GGA-PBEsol gives Sc2Mo2BC2 (P1) an atomic volume of 13.0 A^3/atom.
HSE gives AlB2-type zirconium boride (P6/mmm, no. 191) (uniaxial strain ∥ [0001]: -1%) an atomic volume of 10.1 A^3/atom. Experiment gives unstrained ZrB2 (P6/mmm) a volume of 10.18 Å³/atom (diffraction).
HSE12s gives Ti3Sn (Pm-3m) (+1.6% biaxial strain in the (001) plane) an atomic volume of 18.0 A^3/atom.
HSE predicts that ordered Sr$_2$Cu$_3$Al$_{0.5}$Ga$_{0.5}$ (Fmm2, no. 42) has an atomic volume of 24.1 A^3/atom.
PET-MAD-S 1.6 (machine-learned potential) predicts that Cd6S2Se3Te (Pm) (+0.8% uniaxial strain along [001]) has an atomic volume of 28.7 A^3/atom.
GGA-PBEsol predicts that neodymium copper oxide (I4/mmm, no. 139) (1.5 GPa) has an atomic volume of 12.6 A^3/atom. When Nd2CuO4 (I4/mmm) at ambient pressure is measured, the volume is 13.45 Å³/atom (20 K, diffraction).
optPBE-vdW gives TaMoAsBi (Imm2) an atomic volume of 22.1 A^3/atom.
rVV10 predicts that Xe (P63/mmc) (at 2 GPa) has an atomic volume of 45.3 A^3/atom.
LDA predicts that L12 ScIr$_3$ (Pm$\bar{3}$m, no. 221) has an atomic volume of 14.5 A^3/atom.
PET-MAD-S 1.6 (machine-learned potential) predicts that Nb$_{10}$Pb$_7$ (P$\bar{3}$1m, no. 162) has an atomic volume of 21.3 A^3/atom.
r²SCAN predicts that Bi3Te2S2 (C2/m) has an atomic volume of 33.5 A^3/atom.
GGA-PBEsol gives Cd$_3$Sn$_4$S$_3$Se$_4$ (R3m, no. 160) an atomic volume of 23.5 A^3/atom.
MACE-MPA-0 (machine-learned potential) predicts that VNi (P4/mmm) has an atomic volume of 12.1 A^3/atom.
GGA-PBEsol predicts that ordered Mg$_{0.5}$Zn$_{0.5}$O (C2/m, no. 12) has an atomic volume of 9.5 A^3/atom.
r²SCAN gives PtCo$_2$Ni$_2$Si$_{10}$ (R3m, no. 160) (3 GPa) an atomic volume of 13.1 A^3/atom.
r²SCAN predicts that ordered Mg$_{0.2}$Cd$_{0.8}$O (I4/m, no. 87) (uniaxial strain ∥ [100]: +2%) has an atomic volume of 12.6 A^3/atom.
rVV10 gives ordered Sn$_{1.5}$Ge$_{1.5}$Cl$_8$ (P1, no. 1) an atomic volume of 26.0 A^3/atom.
GGA-PBEsol predicts that BaBiPO$_6$ (P312, no. 149) has an atomic volume of 14.5 A^3/atom.
r²SCAN predicts that In$_4$Ga$_2$P$_5$As (P3m1, no. 156) (uniaxial strain ∥ [1$\bar{1}$00]: +1.5%) has an atomic volume of 24.5 A^3/atom.
PET-OMAD-S+D3(BJ) (machine-learned potential) predicts that NbNO2F6 (C2/m) (at 1.5 GPa) has an atomic volume of 12.9 A^3/atom.
GGA-PBEsol gives Hf$_5$Mn$_4$Cu (P4/mmm, no. 123) (uniaxial strain ∥ [110]: +1.2%) an atomic volume of 15.5 A^3/atom.
r²SCAN gives B2 lead monoselenide (4 GPa) an atomic volume of 25.0 A^3/atom. Experiment gives PbSe (Fm-3m) at ambient pressure a volume of 28.71 Å³/atom (diffraction).
LDA gives Hf$_6$CoGa$_2$ (P$\bar{6}$2m, no. 189) an atomic volume of 18.1 A^3/atom.
LDA gives C$_8$H$_6$Br$_4$ (P$\bar{1}$, no. 2) (8 GPa) an atomic volume of 10.4 A^3/atom. When C8H6Br4 (P-1) at ambient pressure is measured, the volume is 14.70 Å³/atom (100 K, diffraction).
MACE-MPA-0 (machine-learned potential) gives RhPtAl$_2$ (Fm$\bar{3}$m, no. 225) an atomic volume of 14.0 A^3/atom.
r²SCAN predicts that Cu2SnTe3 (Cmc21) has an atomic volume of 28.7 A^3/atom.
GGA-PBEsol predicts that Mo$_2$RhCo$_5$ (Amm2, no. 38) has an atomic volume of 11.6 A^3/atom.
PET-OMAD-S+D3(BJ) (machine-learned potential) predicts that tetragonal CHN has an atomic volume of 12.3 A^3/atom.
MACE-MPA-0 (machine-learned potential) predicts that Ba$_3$CaSn$_2$O$_9$ (P$\bar{3}$m1, no. 164) (under biaxial strain of -1% in the (10$\bar{1}$0) plane) has an atomic volume of 15.6 A^3/atom.
r²SCAN predicts that HfNb$_3$In$_2$ (P1, no. 1) (under biaxial strain of -3% in the (001) plane) has an atomic volume of 19.0 A^3/atom.
SevenNet-l3i5 (machine-learned potential) predicts that strontium superoxide (C2/c, no. 15) has an atomic volume of 12.8 A^3/atom.
rev-vdW-DF2 predicts that boron monoselenide (R$\bar{3}$m, no. 166) has an atomic volume of 16.3 A^3/atom.